[vdW-DF-cx] ordered ZrSSe0.5Te0.5 (P3m1, trigonal): computed bandgap energy = 0.0 eV
[LDA] SbTe (P-3m1, trigonal): single-crystal elastic constant C44 = 43.93 GPa
[HSE06@PBE] MoSeTe (P63mc): computed bandgap energy = 1.1 eV
[MS2] TiFe2Co2Ni7 (P-4m2, tetragonal), on the lattice of MnFe2Co2Ni7: electronic density of states near the Fermi level (within about 0.4 eV) = 0.435 states/eV per atom, DOS spin polarization near EF = -30.52 %, largest atomic spin magnetic moment = 3.039 μ_B
[PET-OMat-S (machine-learned potential)] ordered Mg0.25Cd0.5Zn0.25S (Cm, monoclinic) (remark: without LO-TO splitting): highest-frequency Γ mode without LO–TO splitting = 332 cm-1
[PBEsol] PrBi2O4I (P4/mmm, tetragonal), at 8 GPa: computed bandgap energy = 0.0 eV
[SCAN] cadmium telluride, -2.4% biaxial strain in the (001) plane: strain-induced change in total energy = 5.383 meV atom⁻¹, mean in-plane stress (negative in compression) = -1.053 GPa
[rVV10] PdPtS4O10 (P-1, triclinic): CBM effective mass = 2.44 m_e
[PBE+D4+SOC] trigonal Te (P3121): lowest zone-center optical phonon frequency (negative if imaginary) = 79.74 cm-1
[B3LYP] wurtzite cadmium sulfide: computed Eg (direct) = 2.345 eV; vs measured: band gap = 2.42 eV
[PBEsol] hafnium germanate (Cmmm, orthorhombic), -0.8% biaxial strain in the (010) plane (remark: without LO-TO splitting): highest-frequency Γ mode without LO–TO splitting = 818 cm-1
[PBEsol] ordered In0.5Al0.5P0.5As0.5 (Pm, monoclinic), +3% uniaxial strain along [010]: CBM effective mass = 0.09 m_e
[LDA+U] Hf3VS8 (P-3m1), +2% biaxial strain in the (0001) plane, other dimensions held: net magnetization = 0.0 μ_B/atom
[PBEsol] NaFeSn2O6 (C2/c, monoclinic) (remark: not the ground state): computed bandgap energy = 0.5 eV
[vdW-DF-C09] SrAuAs (P63/mmc), -1.5% biaxial strain in the (10-10) plane: strain-induced change in total energy = 4.044 meV atom⁻¹, mean in-plane stress (negative in compression) = -1.831 GPa
[LDA] Fe3Pt2 (P4/mmm, tetragonal), spins ferromagnetic: electronic density of states near the Fermi level (within about 0.4 eV) = 0.906 states/eV per atom, DOS spin polarization near EF = -29.23 %, largest atomic spin magnetic moment = 2.925 μ_B
[r²SCAN] Pd6GeSi2 (P-62m), +2% biaxial strain in the (0001) plane (remark: doubtful): strain-induced change in total energy = 2.483 meV atom⁻¹
[MACE-MPA-0 (machine-learned potential)] HfTi3Si4 (P21/m): cell volume per atom = 15 Å³/atom
[PBE] Ag3CuAl8 (C222, orthorhombic), +0.8% biaxial strain in the (001) plane (remark: doubtful): electronic density of states near the Fermi level (within about 0.4 eV) = 0.336 states/eV per atom, strain-induced change in total energy = 0.938 meV atom⁻¹
[PBEsol] ordered InGa0.5Al0.5S3 (R3, rhombohedral): compression modulus = 89 GPa
[HSEsol] zirconium diselenide, two-dimensional structure: IP = 6.0 eV
[HSE06@PBE] ilmenite-type LiTaO3 (R-3), +1.8% shear strain between [11-20] and [0001]: computed Eg (direct) = 6.325 eV; vs measured: unstrained LiTaO3 (R3c): smallest direct gap = 4.9 eV (298 K)
[MACE-MPA-0 (machine-learned potential)] SmRuSi (P4/nmm, tetragonal): ΔHf = -0.8 eV atom⁻¹
[PBE] zinc metastannate (P2/c, monoclinic), -1% biaxial strain in the (001) plane: cell volume per atom = 12 Å³/atom